formula, symmetry, system, measured, theory, volume [A^3/atom]
strontium digermanide (SrGe2), "I41/amd, No. 141", spin-restricted, SrGe2 (P-3m1): volume = 25.11 Å³/atom (diffraction), r²SCAN, 25.4